Ba2TiMnO6 [#225] by PBEsol+U (remark: not the ground state) -> largest local spin magnetic moment μ_spin 2.986 μ_B
MnZnTe2 [#160] by LAK (remark: not the ground state) -> largest local spin magnetic moment μ_spin 4.386 μ_B
BiSbNi2O6 [#146] by r²SCAN -> largest local spin magnetic moment μ_spin 1.640 μ_B
CsRb2NiF5 [#127] by r²SCAN -> largest local spin magnetic moment μ_spin 1.720 μ_B
Cs3NiCl5 [I4/mcm] by PBEsol -> largest local spin magnetic moment μ_spin 1.395 μ_B
vanadium(II) chloride [#12] by PBE+D3(BJ) -> largest local spin magnetic moment μ_spin 2.373 μ_B
CoNbF7 [#11] by PBE+U -> largest local spin magnetic moment μ_spin 2.790 μ_B
nickel bromide [#166] by rev-vdW-DF2 -> largest local spin magnetic moment μ_spin 1.346 μ_B; vs experimental value: ordered moment 2 μB (for Ni)